Nb2C (space group Pnma); r2SCAN; r2SCAN resistivity of a square wire of width 8 nm at room temperature, including any spin-orbit correction: 64.1 uOhm cm; τ_Drude (300 K, r2SCAN, SOC-corrected where applicable): 27.0 fs; electron-phonon resistivity at 77 K in the Ziman approximation: 3.74 uOhm cm; bare plasma frequency from the r2SCAN functional, after any correction for spin-orbit effects: 2.24 eV; (1/ρ)(dρ/dT) of the phonon-limited resistivity at room temperature in r2SCAN with any SOC correction: 0.416 % per K; maximum-to-minimum directional resistivity ratio from r2SCAN with any spin-orbit coupling correction: 1.42
Ruddlesden-Popper Ba2SnO4; r2SCAN0 (remark: without LO-TO splitting); highest-frequency Γ mode without LO–TO splitting: 634 cm⁻¹
Ag2In (space group C2/c); r2SCAN; net magnetization: 0.00 μB/atom
In2GeS4 (space group C2/m); r2SCAN; D_calc: 4.56 g/cc; energy relative to competing phases: 76 meV atom⁻¹
Ag2BeGeSe4 (space group I-4); DD-RSH-CAM with spin-orbit coupling; calculated band gap: 1.99 eV
Sn2Se3 (space group Pnma), temperature: 300, bands: hse06, carriers: electrons, doping: 19; strained cells' levels (r2SCAN, without spin-orbit coupling); electron deformation potential: 1.8 eV
HoNi5B2 (space group Immm); phonons alone in r2SCAN, at 300 K; electronic mean free path ℓ at room temperature calculated with r²SCAN: 7.4 nm
Hf3SnO8 (space group P2); Boltzmann equation in r2SCAN; ratio of coherence conductivity κc to total lattice thermal conductivity κL at room temperature (BTE with the r2SCAN functional): 2.68 %; ratio of κL in the most conductive direction to that in the least conductive at room temperature (Boltzmann transport, r²SCAN): 1.55; r2SCAN phonon thermal conductivity κph in the direction of poorest heat conduction at room temperature: 8.50 W/(m K); mean phonon Γ/ω at room temperature (r2SCAN BTE): 1.28 %; average lattice thermal conductivity at room temperature from the Boltzmann transport equation with r2SCAN: 11.41 W/(m K)
CuB4O7 (space group Cmcm); HSE06, on the structure from r2SCAN+U, of the electrons alone, at long wavelengths; Δn: 0.088; optical refractive index: 1.798
InSb2Te (space group P4/mmm), (110) surface; LDA; vacuum work function: 4.38 eV
La2Cu15Al2 (space group R-3m); linear response in r2SCAN; electron-phonon mass enhancement parameter λ: 0.48
SrAu2Sb2 (space group P21/m); PBEsol; square-wire resistivity ρ (w = 8 nm, T = 300 K, SOC included): 62.2 uOhm cm
Cu3ScO6 (space group Cmmm); r2SCAN+U; D_calc: 5.41 g/cc; energy relative to competing phases: 123 meV atom⁻¹
C6O3N6 (space group P212121), (130) surface; r2SCAN+rVV10 (remark: perhaps lowered by a distortion); γ_surf: 0.07 J m⁻²
Y2CoAl8 (space group P4/mmm), (103) face, non-spin-polarized; r2SCAN; vacuum work function: 3.99 eV
Y2NS (space group R-3m); Boltzmann equation in the hybrid HSE06 (remark: without scattering by electrons; metallic, and in good metals electrons carry most of the heat; the lattice part leaves out scattering by electrons, so may be too high); anisotropy factor κ_lat(max)/κ_lat(min) at room temperature from the BTE with the HSE06 hybrid functional: 1.00; lowest principal lattice thermal conductivity κ_lat at room temperature with the HSE06 hybrid functional: 17.4 W/(m K); direction-averaged lattice thermal conductivity κ_lat at room temperature from the HSE06 phonon BTE: 17.49 W/(m K)
In2KrSe2 (space group R-3m), non-spin-polarized; r2SCAN+rVV10; mean atomic volume: 32.8 Å3/atom
RhGe (space group Pnma); linear response in r2SCAN; electron-phonon coupling constant λ (r2SCAN): 0.63
ordered Ga0.5Al0.5Sb (space group R3m), (11-20) face; r2SCAN; γ_surf: 0.61 J m⁻²
Mn8Ir (space group I4/mmm), (301) face; r2SCAN; vacuum work function: 4.48 eV
NaInO2 (space group R-3m); HSE06; calculated minimum direct energy gap: 3.67 eV [measured: band gap 3.9 eV (rhombohedral delafossite, powder, diffuse reflectance spectroscopy)]
ZnPtF6 (space group R-3); DD-RSH-CAM with spin-orbit coupling; calculated band gap: 7.33 eV
AgBiP2Se6 (space group R-3); HSE06, with r2SCAN's spin-orbit correction; calculated photodiode Eg: 1.67 eV
Cu2GeSeS2 (space group Imm2); Boltzmann equation in the hybrid HSE06; proportion of lattice thermal conductivity due to interband phonon tunnelling at room temperature (Boltzmann transport, HSE06): 3.28 %; anisotropy factor κ_lat(max)/κ_lat(min) at room temperature from the BTE with the HSE06 hybrid functional: 1.42; lowest principal lattice thermal conductivity κ_lat at room temperature with the HSE06 hybrid functional: 2.96 W/(m K); HSE06-BTE average phonon linewidth normalized by frequency at room temperature: 3.98 %; direction-averaged lattice thermal conductivity κ_lat at room temperature from the HSE06 phonon BTE: 3.52 W/(m K)
Na4CrO5 (space group I4); Boltzmann equation in r2SCAN; ratio of coherence conductivity κc to total lattice thermal conductivity κL at room temperature (BTE with the r2SCAN functional): 15.56 %; ratio of κL in the most conductive direction to that in the least conductive at room temperature (Boltzmann transport, r²SCAN): 1.19; smallest principal value of the lattice thermal conductivity tensor at room temperature from the Boltzmann transport equation with r²SCAN: 2.67 W/(m K); mean phonon Γ/ω at room temperature (r2SCAN BTE): 4.35 %; average κL (r2SCAN, 300 K): 3.01 W/(m K)
Lu2MoO6 (space group C2/c); TASK; calculated Eg^dir − Eg (TASK): 0.00 eV
AgTaWO6 (space group Ima2); HSE06; calculated band gap: 3.87 eV
SmCuAl (space group P-62m), wavelength: 555, thickness: 10; PBEsol, for the best-conducting or the mean polarisation (remark: above a zero of ε1 at 1.06 eV that is too damped to count); lowest plasmon energy ħω_p (highest-conductivity or averaged polarization): 13.66 eV
hexagonal WC, (11-20) face; r2SCAN; γ_surf: 4.04 J m⁻² [measured: WC (P-6m2): mean surface energy 2.8 J/m²]
Bi6NbO12 (space group R-3); HSE06, intrinsic part, bands filled at 300 K; spin-Hall conductivity (SHC) at the HSE06 level: 25 ħ/e S/cm; σSH (HSE06, spin ∥ spin current): 38 ħ/e S/cm
GdCo3B2 (space group P6/mmm); r2SCAN; formation enthalpy: -0.37 eV per atom
ThCr2Si2-type SrPd2Sb2 (space group I4/mmm), (105) surface; r2SCAN; vacuum work function: 3.49 eV